Simulation summary

[PET-MAD-S 1.6 (machine-learned potential)] ZnAs (Pbca), -1.6% uniaxial strain along [010]: volume = 19.3 Å³ per atom; vs experiment: unstrained ZnAs (Pbca): volume 19.46 Å³/atom (100 K, diffraction)
[SevenNet-l3i5 (machine-learned potential)] Fe₂PtPd (P4/mmm, No. 123), (001) in-plane biaxial strain of +2.4%, no out-of-plane cell relaxation (remark: without LO-TO splitting): maximum zone-center phonon frequency (no LO-TO splitting) = 197 cm^-1
[PBEsol] WAlO₄ (Cmmm, No. 65), -3% axial strain in the [001] direction (remark: without LO-TO splitting): maximum zone-center phonon frequency (no LO-TO splitting) = 876 cm^-1
[HSE06] ordered CdSe₀.₆Te₀.₄ (Imm2, No. 44), +0.8% (010) biaxial strain (remark: without LO-TO splitting): maximum zone-center phonon frequency (no LO-TO splitting) = 186 cm^-1
[DD-RSH-CAM] NaLuS₂ (R3̄m, No. 166), (0001) in-plane biaxial strain of +3%, no out-of-plane cell relaxation: calculated energy band gap = 4.30 eV
[PBEsol] Sc₃Co₆CdIn₂ (C2/m, No. 12): volume = 14.3 Å³ per atom
[HSEsol] Rb4MgP2 (R-3m), on the lattice of Rb4CdP2: lowest Γ-point phonon frequency excluding acoustic modes (imaginary reported as negative) = 38.36 cm^-1
[r2SCAN0] ordered In₀.₅Al₀.₅As₀.₅Sb₀.₅ (Pmm2, No. 25), (100) in-plane biaxial strain of -3.6%, no out-of-plane cell relaxation: calculated energy band gap = 2.02 eV